At the PBE level, V9Co3InGa3 in Pm shows a largest spin moment on one atom of 0.000 μB.
At the PBEsol level, Mn3ZnF8 in P-42m shows a largest spin moment on one atom of 4.466 μB.
According to PBE+U, triclinic Ba3NbV2O9 in P1, no. 1 has a largest spin moment on one atom of 1.820 μB.
According to r2SCAN, tetragonal CsRb2VF7 in P4/mbm, no. 127 has a largest spin moment on one atom of 0.960 μB.
In the lab, FeTaO4 (P42/mnm) shows an ordered moment of 2.96 μB (for Fe, 77 K). At the PBE level, orthorhombic FeTaO4 in F222, no. 22 shows a largest spin moment on one atom of 3.570 μB.
At the PBE level, LaTiAl2O6 in I-42m (at 1.5 GPa) shows a largest spin moment on one atom of 0.852 μB.
At the PBEsol level, rhombohedral CaV4O8 in R-3m, no. 166 shows a largest spin moment on one atom of 0.962 μB.
According to r2SCAN, Na2LiFeF6 in P-3m1 has a largest spin moment on one atom of 4.248 μB.
At the HSEsol level, ScBi2FeO6 in R3 (+1.5% uniaxial strain along [0001]) (remark: not the ground state) shows a largest spin moment on one atom of 3.970 μB.
When MnS (α, Fm-3m) is measured, the ordered moment is 5 μB (for Mn, 4.2 K). According to PBE, orthorhombic MnS in Cmc21, no. 36 has a largest spin moment on one atom of 3.978 μB.
According to r2SCAN, NaYV2O6 in Pmn21 has a largest spin moment on one atom of 0.940 μB.
At the LDA level, a two-dimensional structure of CoVS2Br2 shows a largest spin moment on one atom of 1.557 μB.
According to PBE, orthorhombic Ni4Zr2Si4Ge in Ibam, no. 72 has a largest spin moment on one atom of 0.000 μB.
At the r2SCAN level, orthorhombic Cu2ZnCrO4 in C2221, no. 20 shows a largest spin moment on one atom of 2.000 μB.
According to PBE, NiAs-type MnSe (-0.5% uniaxial strain along [1-100]) has a largest spin moment on one atom of 4.048 μB, an energy relative to the unstrained cell of 0.141 meV/atom and a uniaxial stress, positive in tension of -0.371 GPa.
At the HSE06 level, NdS in Fm-3m (-1.2% uniaxial strain along [001]) shows a largest spin moment on one atom of 3.037 μB.
According to HSE06, trigonal CdMn2Te3 in P3m1, no. 156 (+1% uniaxial strain along [0001]) has a largest spin moment on one atom of 4.431 μB.
At the PBE+U level, monoclinic LiNi2BiO4 in C2/m, no. 12 shows a largest spin moment on one atom of 1.760 μB.
At the PBEsol level, orthorhombic CrTaO4 in Cmcm, no. 63 shows a largest spin moment on one atom of 2.787 μB.
At the revPBE level, cubic VS2 in Pa-3, no. 205 (+2% biaxial strain in the (001) plane) shows a largest spin moment on one atom of 1.619 μB.
According to PBE, HfNi12Ga3 in P4/mmm has a largest spin moment on one atom of 0.007 μB.
According to r2SCAN, monoclinic FeReO4 in C2/m, no. 12 has a largest spin moment on one atom of 3.970 μB.
At the r2SCAN level, orthorhombic La4TlNiO8 in Cmmm, no. 65 shows a largest spin moment on one atom of 1.410 μB.
In the lab, CrSBr (orthorhombic FeOCl-type, Pmmn) at ambient pressure shows an ordered moment of 3.09 μB (for Cr, 1.8 K, neutron powder diffraction). At the vdW-DF-cx level, CrSBr in Pmmn (at 6 GPa) shows a largest spin moment on one atom of 2.810 μB.
According to PBE+U, Rb2AgCrF6 in Fm-3m has a largest spin moment on one atom of 2.930 μB.
At the r2SCAN level, rhombohedral Fe3PO4F3 in R3, no. 146 shows a largest spin moment on one atom of 3.650 μB.
As measured, unstrained CeCu2Ge2 (ThCr2Si2 type, I4/mmm) has an ordered moment of 0.74 μB (for Ce). According to PBE, tetragonal CeCu2Ge2 in I4/mmm, no. 139 (+2.25% biaxial strain in the (001) plane) has a largest spin moment on one atom of 0.589 μB, an energy relative to the unstrained cell of 7.551 meV/atom and a mean in-plane stress, positive in tension of 2.909 GPa.
According to HSE06, rhombohedral Mn3Cr3O8 in R-3m, no. 166 (remark: not the ground state) has a largest spin moment on one atom of 4.043 μB.
According to PBE, tetragonal Nb4FeP in P4/mcc, no. 124 has a largest spin moment on one atom of 0.000 μB.
According to r2SCAN, K2FeSn2O6 in C2221 has a largest spin moment on one atom of 3.700 μB.
According to r2SCAN, NaLiCrO3 in P1 has a largest spin moment on one atom of 2.100 μB.
At the PBE level, HfTi2VO8 in Pmmm shows a largest spin moment on one atom of 1.005 μB.